DFT results

We ran DFT-r2SCAN on the (101) surface of Ag9Cu (P4/mmm) (8.5 Å film) and found that its avg. NN distance r$_{NN}$ is 2.770 Å, its film thickness (nucleus to nucleus) is 7.909 Å and its shortest interatomic distance d$_{min}$ is 2.607 Å. We ran DFT-HSE06 on a (010) slab of dicesium selenide (Fdd2, orthorhombic) (slab thickness = 9.6 Å) and found that its computed band-gap energy is 2.28 eV. When manganese tungsten oxide (Cmcm, orthorhombic) is calculated with DFT-HSE06 (remark: not the ground state), the computed widest DOS gap near the Fermi level E$_F$ is 3.731 eV, the computed ε(lowest unoccupied) − ε(highest occupied) is 3.731 eV and the largest atomic spin magnetic moment is 4.379 Bohr magnetons. In experiments on MnWO4 (P2/c), the ordered moment is 4.6 μB (for Mn, at a low temperature, by neutron powder diffraction, on a polycrystal). We ran DFT-HSE06 on a (0001) film of Sc6Sn2O (about 10 Å thick (on the ordered crystal's own axes), with Y for the outermost Sc) and found that its computed band-gap energy is 0.00 eV.